Calculated properties

- tetragonal Ag3 Al4 Cu1 Pt2 Rh2 Ti4 (space group I-42m, tetragonal): r²SCAN+SOC electronic DOS in a window of about ±0.4 eV centered on the Fermi energy 0.548 states/eV per atom, mixing enthalpy with respect to P-4m2 Ti2RhPtCu2Al2 and P-4m2 Ti2RhPtAg2Al2 4.703 meV per atom
- stannite Cu2ZnSiTe4, As_Zn defect, 1 in every 4 substituted: mBEEF (remark: doubtful: it includes the strain energy of another functional's geometry) energy of substitution 2.35 eV
- tetragonal Au1 Ni2 Pt3 (space group P4/mmm, tetragonal): PBEsol+SOC magnetic moment per atom 0.28 Bohr magnetons per atom
- monoclinic In3 P1 Sb2 (010) surface (space group Cm, monoclinic), slab thickness = 6.7 Å: HSE (remark: doubtful: it includes the strain energy of another functional's geometry) E_surf 0.50 J m⁻²
- cubic Pt1 Rh7 (space group Fm-3m, cubic), Zn_Pt defect, 1 in every 4 substituted: r²SCAN a 7.626 Å, mean dopant–neighbour distance over the 12 closest atoms 2.688 Å, change in average atomic volume -0.378 %
- GdNbO4 (space group C2/c): GGA-PBEsol ΔEf -3.21 eV per atom
- TiSiO4 (space group F-43m), neutral H interstitial, 24-atom cell, from the pure elements: SevenNet-0+D3(BJ) (machine-learned potential) formation energy 2.02 eV
- hexagonal Cu2 Mg1 Sc1 (10-10) surface (space group P63/mmc, hexagonal), slab thickness = 7.6 Å: GGA-PBEsol E_surf 1.71 J m⁻²
- tetragonal Hf5 Ru4 Zn1 (space group P4/mmm, tetragonal), neutral V_Hf defect (site 1 of 3), 40-atom host supercell: r²SCAN+SOC electronic DOS in a window of about ±0.4 eV centered on the Fermi energy 0.322 states/eV per atom
- 1T-titanium(IV) selenide, Ge_Ti defect, 1 in every 9 substituted: r²SCAN electronic DOS in a window of about ±0.4 eV centered on the Fermi energy 0.264 states/eV per atom
- HfZrCuSi4 (space group Cmcm), (001) surface, 9.1 Å film: GGA-PBEsol electronic DOS in a window of about ±0.2 eV centered on the Fermi energy 0.472 states/eV per atom
- rhombohedral Ba1 Cu4 P2 (space group R-3m, rhombohedral), Cd_Cu defect (6-fold site), 1 in every 16 substituted: r²SCAN a 4.109 Å, c-axis lattice parameter 24.53 Å, mean dopant–neighbour distance over the 6 closest atoms 2.685 Å, change in average atomic volume 2.860 %
- ZrRu2Si2 (space group I4/mmm), neutral Si-on-Zr antisite, 25-atom cell, from the pure elements: HSE (remark: doubtful: it includes the strain energy of another functional's geometry) formation energy 4.22 eV
- MnNi3S4 (space group P-43m), Ag substituting for Mn, 1 in 4: r²SCAN (remark: doubtful) electronic DOS in a window of about ±0.4 eV centered on the Fermi energy 0.747 states/eV per atom, degree of spin polarisation around EF 25.57 %, cell spin magnetic moment 0.838 μ_B, largest local spin magnetic moment μ_spin 1.963 μ_B
- monoclinic Hg1 Se8 Zn7 (space group Pm, monoclinic), neutral V_Zn defect (site 7 of 7), 32-atom simulation cell, with respect to the elemental phases: r²SCAN formation energy 3.61 eV
- trigonal Mo2 S1 Te7 W2 (space group P3m1, trigonal), neutral V_Te defect (site 3 of 7), 36-atom host supercell: r²SCAN+rVV10 mean outward displacement of first-shell atoms from the defect site 0.130 Å, largest displacement of a host atom 0.240 Å
- cubic magnesium methanide (Mg2C) (space group Fm-3m, cubic), (111) surface, slab thickness = 9.4 Å: r²SCAN E_surf 0.97 J m⁻²
- hexagonal C1 Ga1 V2 (space group P63/mmc, hexagonal), Si_Ga defect, 1 in every 8 substituted: PET-MAD-S 1.6 (machine-learned potential) energy of substitution 0.05 eV
- TaSnSSe3 (space group Pm), sheet, 2 layers: r²SCAN+D3(BJ) cleavage energy 0.36 J m⁻²
- monoclinic As6 Mg4 Nb1 Sb1 (space group Cm, monoclinic): LAK optical transition energy (median) 3.386 eV
- cubic K2 Nb1 O6 Sn1 (space group Fm-3m, cubic), Ta_Nb defect, 1 in every 4 substituted: GGA-PBEsol electronic DOS in a window of about ±0.4 eV centered on the Fermi energy 0.494 states/eV per atom
- orthorhombic Mg1 O3 V1 (space group Cmcm, orthorhombic), Ni_V defect, 16.7% Ni-doped: r²SCAN (remark: doubtful) largest local spin magnetic moment μ_spin 1.856 μ_B
- rhombohedral Ba1 Cd2 Ge2 Li2 (space group R-3m, rhombohedral): r²SCAN a 4.592 Å, c-axis lattice parameter 26.26 Å, crystallographic density Dx 5.415 g cm⁻³, mean nearest-neighbour distance 2.822 Å, minimum interatomic distance 2.700 Å [experimental value: a = 4.593, c = 26.119 Å (single crystal, 200 K, single-crystal X-ray diffraction)]
- tetragonal Pt1 Ru1 (110) surface (space group P4/mmm, tetragonal), slab thickness = 7.6 Å: GGA-PBEsol E_surf 2.78 J m⁻²